Computed values

When Cu2AlGaO4 [P-3m1] is calculated with GGA-PBEsol, the elastic modulus C33 is 538.9 GPa and the elastic modulus C44 is 33.47 GPa.
We ran r²SCAN+D3(BJ) on ordered Al0.5In0.5CuO2 [#164] (on the lattice of ScCu2InO4) and found that its elastic modulus C33 is 339.0 GPa, its elastic modulus C44 is 32.23 GPa, its νH is 0.329, its isotropic aggregate VP is 5.424 km/s, its transverse wave speed cT in a polycrystalline solid is 2.741 km/s and its ΘD (elastic) is 388.6 K.
We ran rev-vdW-DF2 on 2H-WS2 [P63/mmc] and found that its elastic modulus C33 is 52.83 GPa, its elastic modulus C44 is 17.02 GPa and its νH is 0.208.
We ran GGA-PBE on La2Pb [P63/mmc] and found that its elastic modulus C33 is 77.93 GPa and its elastic modulus C44 is 19.73 GPa.
We ran GFN1-xTB (tight binding) on rhombohedral BN and found that its elastic modulus C33 is 10.46 GPa and its elastic modulus C44 is 0.52 GPa.
When ScGaO3 [R3c] is calculated with r²SCAN, the elastic modulus C33 is 267.1 GPa and the elastic modulus C44 is 79.21 GPa.
We ran GGA-PBEsol on MgO [#136] (on the lattice of ZnO) and found that its elastic modulus C33 is 209.7 GPa and its elastic modulus C44 is 42.05 GPa.
When Pb2CuO2Br [#166] is calculated with PBE+U, the elastic modulus C33 is 96.81 GPa, the elastic modulus C44 is 6.64 GPa, the νH is 0.416, the isotropic aggregate VP is 3.187 km/s, the transverse wave speed cT in a polycrystalline solid is 1.206 km/s and the ΘD (elastic) is 142.8 K.
When GeS [#160] is calculated with LDA, the elastic modulus C33 is 67.97 GPa, the elastic modulus C44 is 59.73 GPa, the νH is 0.211, the isotropic aggregate VP is 5.009 km/s, the transverse wave speed cT in a polycrystalline solid is 3.030 km/s and the ΘD (elastic) is 374.2 K.
We ran GGA-PBEsol on Ga2O3 [#148] and found that its elastic modulus C33 is 251.8 GPa, its elastic modulus C44 is 61.78 GPa, its νH is 0.288, its isotropic aggregate VP is 6.898 km/s, its transverse wave speed cT in a polycrystalline solid is 3.763 km/s and its ΘD (elastic) is 576.6 K. In the lab, Ga2O3 (C2/m) shows a Debye temperature of 738 K. In the lab, Ga2O3 (β, C2/m) shows a Poisson's ratio of 0.295 (single crystal).
When ordered Ga0.5Al0.5As [#156] is calculated with GGA-PBE, the elastic modulus C33 is 140.3 GPa, the elastic modulus C44 is 32.01 GPa, the νH is 0.246, the Vickers hardness (empirical model) is 5.928 GPa, the isotropic aggregate VP is 5.189 km/s and the transverse wave speed cT in a polycrystalline solid is 3.011 km/s.
We ran RPBE on KMgBi [#129] and found that its elastic modulus C33 is 24.46 GPa, its elastic modulus C44 is 9.25 GPa, its νH is 0.226, its isotropic aggregate VP is 2.800 km/s, its transverse wave speed cT in a polycrystalline solid is 1.666 km/s and its ΘD (elastic) is 165.6 K. Measurements on it find a Debye temperature of 212 K (single crystal, calorimetric, T^3 term of heat capacity).
We ran LDA on CaNbO2S [#123] (on the lattice of SrNbO2S) and found that its elastic modulus C33 is 239.2 GPa, its elastic modulus C44 is 20.03 GPa and its νH is 0.321.
When ordered Hg0.5Zn0.5Te [#115] is calculated with r²SCAN, the elastic modulus C33 is 60.50 GPa, the elastic modulus C44 is 25.80 GPa, the νH is 0.316, the isotropic aggregate VP is 3.192 km/s, the transverse wave speed cT in a polycrystalline solid is 1.655 km/s and the ΘD (elastic) is 174.1 K.
We ran GGA-PBE on ordered Cd0.75Zn0.25S0.25Se0.75 [#160] and found that its elastic modulus C33 is 83.04 GPa, its elastic modulus C44 is 15.57 GPa, its νH is 0.338, its isotropic aggregate VP is 3.782 km/s, its transverse wave speed cT in a polycrystalline solid is 1.870 km/s and its ΘD (elastic) is 208.0 K.
We ran GGA-PBEsol on AgCoO2 [#166] (on the lattice of NaCoO2) and found that its elastic modulus C33 is 329.3 GPa, its elastic modulus C44 is 7.18 GPa and its νH is 0.453.
When ordered Cs0.5Rb0.5F [#166] is calculated with GGA-PBE, the elastic modulus C33 is 35.39 GPa, the elastic modulus C44 is 13.43 GPa, the νH is 0.286, the isotropic aggregate VP is 3.048 km/s, the transverse wave speed cT in a polycrystalline solid is 1.668 km/s and the ΘD (elastic) is 186.7 K.
When D023 ZrAl3 [#139] is calculated with GGA-PBE, the elastic modulus C33 is 203.5 GPa, the elastic modulus C44 is 83.09 GPa, the νH is 0.179, the isotropic aggregate VP is 7.253 km/s, the transverse wave speed cT in a polycrystalline solid is 4.536 km/s and the ΘD (elastic) is 573.4 K. Experiment gives ZrAl3 (I4/mmm) a C33 of 208.3 GPa (295 K), a C44 of 87.2 GPa (295 K), a Poisson's ratio of 0.19 (single crystal) and a Debye temperature of 575 K (from elastic constants, from measured room-temperature elastic constants).
We ran GGA-PBE on ordered Hf0.5Ti0.5C [#123] and found that its elastic modulus C33 is 509.4 GPa, its elastic modulus C44 is 165.6 GPa, its νH is 0.203, its isotropic aggregate VP is 7.243 km/s, its transverse wave speed cT in a polycrystalline solid is 4.421 km/s and its ΘD (elastic) is 644.5 K.
When wurtzite ZnO [P63mc] is calculated with LDA, the elastic modulus C33 is 233.9 GPa, the elastic modulus C44 is 35.62 GPa, the νH is 0.382, the isotropic aggregate VP is 6.012 km/s, the transverse wave speed cT in a polycrystalline solid is 2.627 km/s and the ΘD (elastic) is 391.1 K. Measurements on it find a C33 of 211 GPa, a C44 of 44.1 GPa (zincite, single crystal, 298 K), a Poisson's ratio of 0.351 (ceramic, 298 K, 0.5% porosity), a longitudinal speed of sound of 6.4 km/s (hexagonal, point group 6mm, single crystal, extensional mode), a transverse speed of sound of 2.8 km/s (ZnO structure, polycrystal) and a Debye temperature of 416 K.
We ran LDA on SnGe2Se3 [P3m1] and found that its elastic modulus C33 is 58.26 GPa, its elastic modulus C44 is 42.97 GPa, its νH is 0.237, its isotropic aggregate VP is 3.945 km/s, its transverse wave speed cT in a polycrystalline solid is 2.316 km/s and its ΘD (elastic) is 269.4 K.
We ran PBE+D3 on hexagonal ZnS and found that its elastic modulus C33 is 151.4 GPa and its elastic modulus C44 is 28.62 GPa. Experimentally, it has a C33 of 140.8 GPa and a C44 of 28 GPa (single crystal, ultrasonic).
When Sr4As2O [#139] is calculated with LDA, the elastic modulus C33 is 109.7 GPa, the elastic modulus C44 is 31.38 GPa, the νH is 0.228, the isotropic aggregate VP is 4.779 km/s, the transverse wave speed cT in a polycrystalline solid is 2.838 km/s and the ΘD (elastic) is 315.9 K.
We ran GGA-PBE on YPbPS [#123] and found that its elastic modulus C33 is 154.4 GPa, its elastic modulus C44 is 25.77 GPa, its νH is 0.252, its isotropic aggregate VP is 4.541 km/s, its transverse wave speed cT in a polycrystalline solid is 2.615 km/s and its ΘD (elastic) is 297.0 K.
We ran GGA-PBEsol on ordered Mg0.5Zn0.5S0.75Se0.25 [#156] (on the lattice of Cd2Zn2S3Se) and found that its elastic modulus C33 is 101.2 GPa, its elastic modulus C44 is 18.87 GPa, its νH is 0.304, its isotropic aggregate VP is 5.045 km/s, its transverse wave speed cT in a polycrystalline solid is 2.678 km/s and its ΘD (elastic) is 314.8 K.
We ran r²SCAN on Ti2Ni2InP [#160] and found that its elastic modulus C33 is 250.5 GPa and its elastic modulus C44 is 77.55 GPa.
We ran PBE+D3(BJ) on cinnabar-type HgSe [P3221] (on the lattice of HgS) and found that its elastic modulus C33 is 76.59 GPa, its elastic modulus C44 is 28.27 GPa and its νH is 0.324. Experimentally, unstrained HgSe (F-43m) has a Poisson's ratio of 0.361 (isotropic average of measured elastic constants).
When Ba2PbTiO6 [#99] is calculated with GGA-PBE, the elastic modulus C33 is 123.4 GPa and the elastic modulus C44 is 64.62 GPa.
We ran r²SCAN on Li2CdSiTe4 [#82] and found that its elastic modulus C33 is 38.16 GPa and its elastic modulus C44 is 17.26 GPa.
We ran GGA-PBE on CdS [P63mc] (on the lattice of CdSe) and found that its elastic modulus C33 is 55.75 GPa, its elastic modulus C44 is 16.20 GPa, its νH is 0.229, its isotropic aggregate VP is 3.578 km/s, its transverse wave speed cT in a polycrystalline solid is 2.122 km/s and its ΘD (elastic) is 225.1 K. Experiment gives unstrained CdS (P63mc) a C33 of 94.4 GPa and a longitudinal speed of sound of 4.5 km/s (300 K). Experiment gives unstrained CdS (hexagonal, P63mc) a Poisson's ratio of 0.38 (polycrystal, 293 K). Experiment gives unstrained CdS (hexagonal, class 6mm, P63mc) a C44 of 15 GPa. Experiment gives unstrained CdS (hexagonal, point group 6mm, P63mc) a transverse speed of sound of 1.8 km/s (single crystal, shear mode). Experiment gives unstrained CdS (wurtzite, P63mc) a Debye temperature of 219 K (0 K).
We ran GGA-PBE on ordered Si0.5Ge0.5 [#156] and found that its elastic modulus C33 is 171.1 GPa, its elastic modulus C44 is 46.20 GPa, its νH is 0.206, its Vickers hardness (empirical model) is 8.275 GPa, its isotropic aggregate VP is 6.250 km/s and its transverse wave speed cT in a polycrystalline solid is 3.803 km/s.
When BaMg2Bi2 [#164] is calculated with r²SCAN, the elastic modulus C33 is 65.91 GPa, the elastic modulus C44 is 26.68 GPa, the νH is 0.222, the isotropic aggregate VP is 3.410 km/s, the transverse wave speed cT in a polycrystalline solid is 2.038 km/s and the ΘD (elastic) is 206.9 K.